Simulation summary

Q: What does RPBE give for Cr_V in VKH3 (Pm-3m, #221) (1 of 8 replaced)?
A: The net spin moment of the cell is 1 μB and the largest spin moment on one atom is 3.448 μB.

Q: What does r2SCAN give for a (11-20) slab of ordered HgSe0.5Te0.5 (R3m, #160) (thickness t = 6.9 Å)?
A: The surface energy is 0.17 J/m².

Task: estimate the LDA result for a (010) film of LiBC5 (about 12 Å thick ({10-10} on the underlying hexagonal axes)).
Answer: calculated smallest direct gap 1.123 eV

Task: estimate the PBEsol+D3(BJ) result for a (100) slab of MgHg2SeTe2 (I-4m2, #119) (thickness t = 6.9 Å).
Answer: ionization potential 5.24 eV

Q: What does rVV10 give for P_Se in palladium diselenide (Pa-3, #205) (1 of 16 replaced)?
A: The substitution energy is -0.12 eV.

Task: estimate the HSE06@PBE result for a (010) slab of ordered Sn0.5Ge0.5S (Cm, #8) (thickness t = 7.8 Å).
Answer: electron affinity 3.64 eV

Task: estimate the r2SCAN result for Va_Sn^× (site 1 of 2) in Sn5SiGe6 (P31m, #157) (supercell of 36 atoms).
Answer: mean outward shift of the defect site's first shell of neighbours -0.409 Å and largest shift of a host atom 0.473 Å

Q: What does PBEsol give for ordered Ga0.25Al0.75N (Pm, #6)?
A: The calculated widest gap near the Fermi level is 3.477 eV and the calculated gap between filled and empty levels is 3.477 eV.
Measurements on Ga0.25Al0.75N (alloy, wurtzite, P63mc) find a band gap of 5.25 eV (film, 300 K, deep-UV photoluminescence).

Task: estimate the PBE+D3(BJ) result for a freestanding sheet of β-gallium(II) sulfide (layer count 2).
Answer: calculated band gap 2.08 eV
In experiments on GaS (2H hexagonal, P63/mmc), the band gap is 2.7 eV (few layers, 5 layers, spectroscopic imaging ellipsometry).

Task: estimate the PBE+D3(BJ) result for Cd substituting for In (site 1 of 6) in In6PAs3Sb2 (P3m1) (1 in 18) (remark: doubtful: it includes the strain energy of another functional's geometry).
Answer: substitution energy 0.52 eV

Q: What does EAM (force field) give for Al4Ni5Cu7 (P-43m, #215)?
A: The shear modulus (Hill average) is 28.69 GPa, the Young's modulus (Hill average) is 78.96 GPa, the highest zone-centre vibration of the computed cell is 308.3 cm⁻¹ and the energy of mixing from Cu3Al and Ni3Al in the Fm-3m structure is 13.95 meV/atom.

Q: What does PET-OMAD-S (machine-learned potential) give for a (100) slab of Zn4ScNaN4 (P2/m, #10) (thickness t = 5.8 Å)?
A: The surface energy is 0.74 J/m².